Calculated properties

crystal  space group  case  theory  remark  result  experiment
Nb  Fddd  at 3 GPa  DFT (PBEsol)  -  volume 17.5 Å³/atom  Nb (Im-3m) at ambient pressure: volume 17.98 Å³/atom (diffraction)
monoclinic Al4N3Sb  Cm, no. 8  -  optB88-vdW  -  density of states within about 0.2 eV of the Fermi level 0.247 states/eV per atom  -
tetragonal Pt-Au-Al compound Pt2AuAl  P4/mmm, no. 123  -  hybrid DFT (HSE06)  -  density of states within about 0.2 eV of the Fermi level 0.115 states/eV per atom; shear modulus (Hill average) 86.86 GPa; Young's modulus (Hill average) 229.4 GPa; elastic constant C11 300.9 GPa; elastic constant C12 146.2 GPa; elastic constant C13 181.9 GPa  -
monoclinic Ba2GeS2Se2  P21/m, no. 11  -  BEEF-vdW  -  hole mass (harmonic mean over directions) 0.750 m_e  -
tetragonal Hf-Au-Ag compound HfAuAg2  I4/mmm, no. 139  -  DFT (LDA)  doubtful: it includes the strain energy of another functional's geometry  formation energy -0.19 eV/atom  -
cubic Pd-Cu-Al compound PdCuAl2  Fm-3m, no. 225  -  DFT (r2SCAN)  -  volume 13.6 Å³/atom  -
trigonal Hf2Ti3ZrN6 (hafnium titanium zirconium nitride)  P-3m1, no. 164  -  DFT (PBEsol)  -  resistivity at 300 K 18.0 μΩ cm  -
rhombohedral SnGe3SSe3  R3m, no. 160  -  PET-OMat-S (machine-learned potential)  -  lowest optical phonon at the zone centre (negative if imaginary) 43.35 cm⁻¹  -
CuAl2PSe2  I-4m2  -  hybrid DFT (HSE06)  -  formation energy -0.78 eV/atom  -
NaPtPO4  I4/mcm  -  DFT (r2SCAN)  -  static dielectric constant 6.8  -
trigonal Cd2Hg4STe5  P3m1, no. 156  +1% uniaxial strain along [1-100]  PET-MAD-S 1.6 (machine-learned potential)  -  volume 33.9 Å³/atom  -
Ga2PAs  P3m1  -  r2SCANh  -  calculated smallest direct gap 1.789 eV  GaP0.5As0.5 (alloy, F-43m): smallest direct gap 2.04 eV (polycrystal, 1e+17 carriers per cm³, 300 K, electroreflectance)
trigonal HgGaCl (mercury gallium chloride)  P3m1, no. 156  -  r2SCAN+rVV10  -  hole mass (harmonic mean over directions) 0.458 m_e; shear modulus (Hill average) 3.88 GPa; Young's modulus (Hill average) 10.98 GPa; elastic constant C11 31.18 GPa; elastic constant C12 21.57 GPa  -
monoclinic SrCaHf3O8 (strontium calcium hafnium oxide)  Cm, no. 8  -  DFT (r2SCAN)  -  formation energy -3.62 eV/atom  -
HfRh2Ni  P4/mmm  -  DFT (PBEsol)  -  volume 14.1 Å³/atom  -
Ti2PtS4Se2  C2/m  on the lattice of Sn2PtS4Se2  r2SCAN+D3(BJ)  -  lowest optical phonon at the zone centre (negative if imaginary) -36.98 cm⁻¹  -
trigonal Hf2CN4  P-3m1, no. 164  -  hybrid DFT (HSE06)  -  electron effective mass 0.88 m_e  -
monoclinic GaScAl2N4 (gallium scandium aluminum nitride)  Cm, no. 8  -  hybrid DFT (HSE06)  -  volume 9.3 Å³/atom  -
tetragonal Mg-V-Rh compound MgV2Rh3  P4/mmm, no. 123  -  hybrid DFT (HSE06)  -  density of states within about 0.2 eV of the Fermi level 0.456 states/eV per atom; spin polarisation near the Fermi level 15.06 %; largest spin moment on one atom 1.492 μB  -
GeC7  P-43m  -  PET-OMat-S (machine-learned potential)  -  volume 7.2 Å³/atom  -
monoclinic CdMg3ZnS2Te3  Cm, no. 8  -1.6% biaxial strain in the (001) plane  DFT (r2SCAN)  -  energy relative to the unstrained cell 2.829 meV/atom; mean in-plane stress, positive in tension -1.008 GPa  -
tetragonal LuSeF  P4/nmm, no. 129  -  SCAN0  -  calculated smallest direct gap 2.934 eV  -
kesterite Ag2ZnSiS4  -  +1.6% uniaxial strain along [110], other dimensions held  HISS  -  lowest optical phonon at the zone centre (negative if imaginary) 41.39 cm⁻¹  -
InCl  P63/mmc  -  M08-HX  -  calculated smallest direct gap 4.339 eV  -
zinc-blende ZnS  F-43m  -  PBEsol on HSE06 bands + spin-orbit coupling  -  electron mobility at 300 K (mean over directions) 438.2 cm²/(V s); electron mobility at 300 K (in the strained plane, on average) 438.2 cm²/(V s); electron mobility at 300 K (normal to the strained plane) 438.2 cm²/(V s); hole mobility at 300 K (mean over directions) 44.20 cm²/(V s); hole mobility at 300 K (in the strained plane, on average) 44.20 cm²/(V s); hole mobility at 300 K (normal to the strained plane) 44.20 cm²/(V s)  electron mobility 0.014 m²/(V s) (zincblende, 293 K), hole mobility 10 cm²/(V s) (β, zincblende)
trigonal Hf2ZrSeTe5  P3m1, no. 156  at 6 GPa  r2SCAN+D3(BJ)  -  lowest optical phonon at the zone centre (negative if imaginary) 30.43 cm⁻¹  -
cubic SnNiSb (tin nickel antimonide)  F-43m, no. 216  -  DFT (PBEsol)  -  formation energy -0.14 eV/atom  -
hexagonal CrP2 (chromium phosphide)  P63/mmc, no. 194  -  optB88-vdW+U  doubtful: the gap is so narrow that the bands may be inverted  electron effective mass 0.64 m_e  -
tetragonal Ti-Rh-Al compound TiRhAl5  P4/mmm, no. 123  -  PET-OMat-S (machine-learned potential)  -  bulk modulus 116 GPa  -
monoclinic MoAs2 (molybdenum arsenide)  C2/m, no. 12  started as C2/m  PET-OMAD-S (machine-learned potential)  -  shear modulus (Hill average) 83.84 GPa; Young's modulus (Hill average) 210.7 GPa; Poisson's ratio (Hill average) 0.256; longitudinal speed of sound in a polycrystal 5.578 km/s; transverse speed of sound in a polycrystal 3.192 km/s; elastic Debye temperature 414.5 K  -
hexagonal Rh-Ru compound RhRu3  P63/mmc, no. 194  -  DFT (PBEsol)  doubtful  density of states within about 0.2 eV of the Fermi level 0.924 states/eV per atom  -
rhombohedral MgCd3SSe3  R3m, no. 160  -  rev-vdW-DF2  doubtful: it includes the strain energy of another functional's geometry  formation energy -0.77 eV/atom  -